Crystal	Symmetry	Case	Theory	Remark	Result	measured
In6Se5S	-	sheet	SCAN	doubtful	CBM depth below vacuum 4.4 eV	-
TlI (thallium(I) iodide)	-	2D sheet	LDA	-	CBM depth below vacuum 2.7 eV	-
Co2CuAl2	No. 166	-1.2% biaxial strain in the (0001) plane	PBEsol	-	magnetization M 0.4 μ_B/atom	-
V3Sb2Se3	No. 189	+2.4% uniaxial strain along [0001]	PET-OMat-S (machine-learned potential)	-	volume per atom 21 A^3/atom	-
cubic inverse perovskite Ca3GeO	-	-	r²SCAN	-	volume per atom 21 A^3/atom	volume = 21.14 Å³/atom (diffraction)
In5GaBi6	No. 115	+1.5% biaxial strain in the (100) plane	PET-OMAD-S (machine-learned potential)	-	strain energy Es 1.491 meV atom⁻¹; average in-plane stress (σxx + σyy)/2 (tensile > 0) 0.485 GPa	-
TaRuN	No. 129	-	PBE	-	mean density of states in a window of roughly ±0.2 eV centred on EF 0.700 states/eV per atom	-
ordered Si0.125Ge0.875	No. 215	+1.6% biaxial strain in the (111) plane	Tersoff (force field)	-	strain energy Es 6.486 meV atom⁻¹; average in-plane stress (σxx + σyy)/2 (tensile > 0) 2.840 GPa	-
chalcopyrite copper gallium diselenide	No. 122	-	PBE	-	volume per atom 23 A^3/atom	volume = 21.76 Å³/atom (293 K, diffraction)
BaZrS3 (barium zirconium sulfide)	No. 194	-	PET-MAD-S 1.6 (machine-learned potential)	-	volume per atom 26 A^3/atom	-
CuScO2	P4/mmm	-	RPBE+U	-	mean density of states in a window of roughly ±0.2 eV centred on EF 0.304 states/eV per atom; mean magnitude of the group velocity on the Fermi surface 4.861 10⁵ m/s	-
ordered InTe0.5S0.5	No. 69	+1.6% biaxial strain in the (001) plane	r²SCAN	-	volume per atom 31 A^3/atom	-
wurtzite aluminum nitride	-	+3.6% shear strain between [0001] and [1-100]	r2SCAN+D3(BJ)-ATM	without LO-TO splitting	top zone-centre optical mode 745 cm^-1	AlN (F-43m): highest zone-centre phonon = 646 cm⁻¹ (film, infrared spectroscopic ellipsometry)
HfZr3O8	C222	-	MACE-MPA-0+D3(BJ) (machine-learned potential)	-	ΔEf -3.6 eV/atom	-
ordered Al0.25Ga0.75N	No. 6	-	PET-OMat-S (machine-learned potential)	-	volume per atom 11 A^3/atom	-
B2 TiAu	No. 221	-	r²SCAN	-	mean density of states in a window of roughly ±0.2 eV centred on EF 0.771 states/eV per atom; mean magnitude of the group velocity on the Fermi surface 3.682 10⁵ m/s; electron spin polarization in an energy window around EF 19.28 %; maximum spin magnetic moment on a single atom 0.822 Bohr magnetons	TiAu (orthorhombic Pmma): ordered moment = 0.15 μB (for Ti, neutron diffraction)
PdCo2NiO4	P2/m	-2.25% biaxial strain in the (100) plane, other dimensions held	PBE	-	mean nearest-neighbor separation 1.854 angstrom; shortest O–neighbor distance in the first coordination shell 1.825 angstrom; maximum distance from O to its first-shell neighbors 1.932 angstrom	-
W3MoS8	Imm2	-2% biaxial strain in the (010) plane	PET-OMat-S+D3(BJ) (machine-learned potential)	-	volume per atom 17 A^3/atom	-
LaScAl2O6	No. 14	-	SevenNet-0+D3(BJ) (machine-learned potential)	-	K0 121 GPa	-
FeB2N3	No. 155	-2.4% biaxial strain in the (0001) plane	rev-vdW-DF2	-	maximum spin magnetic moment on a single atom 0.691 Bohr magnetons; strain energy Es 22.08 meV atom⁻¹; average in-plane stress (σxx + σyy)/2 (tensile > 0) -16.79 GPa	-
ordered AlP0.25Sb0.75	No. 25	-	PBEsol	-	reciprocal of the direction-averaged inverse hole effective mass 0.332 m0	-
Ni2ZnTi	No. 225	-	LDA	-	K0 197 GPa	-
Mo3RuCN3	No. 156	-	PBE	-	mean density of states in a window of roughly ±0.2 eV centred on EF 0.636 states/eV per atom	-
GeSi3C3Sn	P3m1	+1% uniaxial strain along [1-100], other dimensions held	PBEsol	-	mean nearest-neighbor separation 1.966 angstrom; shortest Ge–neighbor distance in the first coordination shell 2.283 angstrom; maximum distance from Ge to its first-shell neighbors 2.289 angstrom	-